## ordered Mg0.5Zn0.25Hg0.25Te (Amm2)
PBEsol results
E_f: -0.53 eV per atom

## Ca4TiSiO8 (Cmmm)
HSE06 results
E_f: -3.14 eV per atom

## LaHgGa (P6_3/mmc)
PBEsol results
lattice parameter a: 4.674 Å
lattice parameter c: 7.744 Å
D_calc: 9.274 g/cm3
mean nearest-neighbor separation: 2.906 Å

## SNF (P-42_1c), under 1 GPa pressure
r2SCAN+D3(BJ) results
calculated energy gap: 3.71 eV

## FeCo2B (Pnma), (100) plane strained biaxially by -0.5%
PBEsol results
maximum distance from Co to its first-shell neighbors: 2.033 Å
strain component in the direction normal to (100): 0.728 %

## HfFeGe (P6_3/mmc)
rSCAN results
magnetic moment per atom: 0.75 Bohr magnetons per atom

## Mg2Ge2P3As (Pm), -3% uniaxial strain along [001]
AM05 results
calculated energy gap: 0.00 eV

## TaPt6Ge (P4/mmm)
r2SCAN results
elastic stiffness constant C33: 318.4 GPa
elastic stiffness constant C44: 52.47 GPa
ν_VRH: 0.374
aggregate compressional wave velocity VP: 4.145 km s⁻¹
polycrystalline transverse sound velocity: 1.862 km s⁻¹
elastic-constant Debye temperature TD: 250.8 K

## ordered In0.3Ga0.3Al0.4P0.6As0.4 (Cm)
HSE06 results
calculated energy gap: 1.79 eV

## ReSSe (R3m)
r2SCAN+rVV10 results
remark: doubtful: it relaxed to a cell whose proportions differ from the given one's by over 8%
electronic DOS in a window of about ±0.2 eV centered on the Fermi energy: 0.869 states/eV per atom
mean Fermi velocity ⟨vF⟩: 1.944 10⁵ m/s

## MnP-type PdSi (Pnma), under 3 GPa pressure
PBEsol results
electronic DOS in a window of about ±0.2 eV centered on the Fermi energy: 0.236 states/eV per atom
modulus of rigidity (Hill average): 70.71 GPa
Hill-averaged Young's modulus: 188.4 GPa
ν_VRH: 0.332
aggregate compressional wave velocity VP: 6.000 km s⁻¹
polycrystalline transverse sound velocity: 3.009 km s⁻¹

## Cr4SbP7 (P1)
HSE06 results
calculated energy gap: 0.00 eV

## ordered In0.5Ga0.5P0.25As0.75 (Cc), ordered P1 structure with 58% unlike-atom pairs
PBEsol results
energy relative to the Cmm2 ordering: 4.773 meV/atom

## Pd4AuIn (C2/m), (001) plane strained biaxially by +1.6%
PBEsol results
electronic DOS in a window of about ±0.2 eV centered on the Fermi energy: 0.510 states/eV per atom
strain energy Es: 4.477 meV/atom
average in-plane stress (σxx + σyy)/2 (tensile > 0): 2.887 GPa

## VAu2 (Cmcm), -1.5% uniaxial deformation along [100]
HSE06 results
remark: doubtful
calculated energy gap: 0.00 eV

## Mn3Cu2IrSi6 (C2/m)
r2SCAN-L results
calculated energy gap: 0.00 eV

## TiPtSi (P63mc)
PBEsol results
bulk modulus B0: 177 GPa

## YGe2 (I4_1/amd), (001) plane strained biaxially by +2%
r2SCAN results
lattice parameter a: 4.048 Å
lattice parameter c: 16.26 Å
D_calc: 5.839 g/cm3
mean nearest-neighbor separation: 2.730 Å
shortest Ge nearest-neighbour distance: 2.528 Å
maximum distance from Ge to its first-shell neighbors: 2.549 Å
experimental value: unstrained YGe2 (ThSi2 type, I41/amd): a = 4.06, c = 13.68 Å

## CoAl5 (P4/mmm)
PBEsol results
bulk modulus B0: 103 GPa

## Ni4In2SnSb (Pm)
HSE06 results
E_f: -0.21 eV per atom

## Mg6TeSe5 (C2/m)
PBEsol results
lowest ω_opt(Γ) (< 0 if imaginary): 69.24 1/cm

## BaHfAs2O8 (P-3m1)
r2SCAN results
D_calc: 5.075 g/cm3
mean nearest-neighbor separation: 1.813 Å
lattice parameter a: 5.489 Å
average distance from the As site to its 4 nearest neighbors: 1.686 Å

## ordered Cd0.5Zn0.5Se (P3m1)
HSE06@PBE results
calculated smallest valence-to-conduction band gap at the same k-point: 1.549 eV
experimental value: Cd0.5Zn0.5Se (alloy, F-43m): band gap 2.1 eV (experimental value quoted from Adachi's 2009 compilation)

## Ta2W3N5 (Amm2)
PET-OMat-S (machine-learned potential) results
lowest ω_opt(Γ) (< 0 if imaginary): 70.63 1/cm

## AgAlSe2 (Cm)
PET-OMat-S (machine-learned potential) results
energy relative to the I-42d ordering: 157.1 meV/atom

## NpNi2Sn2 (I4/mmm)
PBEsol results
magnetic moment per atom: 0.00 Bohr magnetons per atom

## BaRh3Zn2 (P6/mmm), (0001) plane strained biaxially by -1.2%
PBEsol results
remark: doubtful: the average over energy may be far from the value at the Fermi level itself, and can even change the other way
electronic DOS in a window of about ±0.2 eV centered on the Fermi energy: 1.148 states/eV per atom

## monoclinic Ga2S3 (Cc), +2.25% shear strain between [001] and [010]
PBEsol results
electron band mass: 0.22 mₑ

## Mg2La2Sb2P (I4/mmm)
MACE-MPA-0 (machine-learned potential) results
cell volume per atom: 27.9 Å3/atom

## cubic SrSnO3 (Pm-3m)
rigid-ion Morse (force field) results
cell volume per atom: 13.5 Å3/atom
experimental value: SrSnO3 (Pnma): volume 13.13 Å³/atom (diffraction)

## USbTe (I4/mmm)
HSE06 results
remark: doubtful: it includes the strain energy of another functional's geometry
E_f: -1.08 eV per atom

## Ti3P (I-4)
SevenNet-l3i5 (machine-learned potential) results
cell volume per atom: 15.4 Å3/atom